Simulation summary

zinc-blende indium bismuthide, (110)-plane biaxial strain: +3% / DFT (LDA) / volume 38 Å3/atom; vs experimental value: unstrained InBi (P4/nmm): volume 29.88 Å³/atom (diffraction)
VNb$_5$Ta$_2$N$_8$ (space group P3m1), 3 GPa / DFT-PBE / volume 13 Å3/atom
manganese gallium nitride (Mn$_3$GaN) (space group Pm$\bar{3}$m), +1.6% biaxial strain in (001), no Poisson relaxation / DFT-r2SCAN / density of electronic states g(E) within roughly 0.2 eV on either side of the Fermi level 0.595 states/eV per atom / spin polarization ratio near the Fermi energy -41.71 % / largest local magnetic moment (spin contribution) 2.987 μ_B; vs experimental value: unstrained Mn3GaN (cubic, Pm-3m): ordered moment 2.34 μB (for Mn, 4.2 K)
YCu2InO4 (space group C2/m) / DFT (LDA) / electron effective mass m* 0.52 m_0
Si$_2$GeO$_6$ (space group C2), (001)-plane biaxial strain: -3% / vdW-DF2 (remark: doubtful) / m$_h$* (harmonic average over directions) 2.598 m_0
LiNa$_4$Br$_5$ (space group I4/mmm) / DFT-PBE (remark: without LO-TO splitting) / highest-frequency Γ mode without LO–TO splitting 228 cm⁻¹
zinc-blende AlP (space group F-43m), +0.5% biaxial strain in the (110) plane / DFT-PBEsol (remark: without LO-TO splitting) / highest-frequency Γ mode without LO–TO splitting 431 cm⁻¹; vs experimental value: unstrained AlP (F-43m): zone-centre TO phonon 13.2 THz
η-Sn$_4$Au (space group Ccce) / DFT-PBEsol / volume 25 Å3/atom; vs experimental value: Sn4Au (Aea2): volume 24.84 Å³/atom (diffraction)
MoVN2 (space group P4/mmm) / DFT-PBE / volume 10 Å3/atom
GaYSc$_3$N$_5$ (space group R3m) / DFT-r2SCAN / E$_{form}$ -1.7 eV/atom
ScAlP2 (space group P3m1) / DFT-PBE / E$_{form}$ -0.7 eV/atom
NbTaP$_2$ (space group Imm2), (100)-plane biaxial strain: +3% / WC / E(ε) − E(0) 27.54 meV/atom / average in-plane stress (tensile positive) 9.249 GPa
Al$_3$Pd$_5$ (space group Pbam), (010)-plane biaxial strain: +3% / DFT-PBEsol / longest Pd bond length in the first coordination shell 2.945 Å / out-of-plane strain normal to (010) -2.946 %
B2 ZnY / DFT-PBEsol / volume 22 Å3/atom; vs experimental value: volume 22.90 Å³/atom (diffraction)
LiNbO3-type manganese metastannate, 2.5 GPa / MACE-MPA-0 (machine-learned potential) / volume 12 Å3/atom; vs experimental value: MnSnO3 (R-3) at ambient pressure: volume 12.02 Å³/atom (diffraction)
Nb$_2$AsP (space group Imm2), (001)-plane biaxial strain: -0.8% / MACE-MPA-0 (machine-learned potential) / volume 16 Å3/atom
PtCoSi$_4$ (space group P4/mmm) / MACE-MPA-0 (machine-learned potential) / shear modulus (VRH average) 31.82 GPa / Young's modulus (Voigt–Reuss–Hill average) 89.32 GPa / elastic stiffness coefficient c$_{11}$ 207.1 GPa / elastic stiffness coefficient c$_{12}$ 104.1 GPa / elastic stiffness coefficient c$_{13}$ 142.1 GPa / elastic stiffness coefficient c$_{33}$ 204.0 GPa
ZrKPBr$_2$ (space group P$\bar{6}$m2) / DFT-PBEsol / E$_{form}$ -1.2 eV/atom
WPCl (space group P$\bar{6}$m2) / rev-vdW-DF2 / volume 18 Å3/atom
Ge$_3$TiO$_8$ (space group Immm) / DFT-PBE / m$_h$* (harmonic average over directions) 1.510 m_0
GeSSe, two-dimensional crystal, ε$_{biax}$ = +1.6% in plane / DFT-PBEsol (remark: doubtful) / EA 5.6 eV
antimony (Sb) (space group R$\bar{3}$m), initial symmetry P21/m / PBE+D3(BJ) / volume 29 Å3/atom; vs experimental value: Sb (Pm-3m): volume 31.55 Å³/atom (diffraction)
PbHgO$_3$ (space group R32), (0001)-plane biaxial strain: +1% / DFT-PBE / E(ε) − E(0) 1.708 meV/atom / average in-plane stress (tensile positive) 1.961 GPa
zinc-blende aluminum nitride / LAK / calculated band gap 4.4 eV; vs experimental value: band gap 5.4 eV (zincblende, 298 K)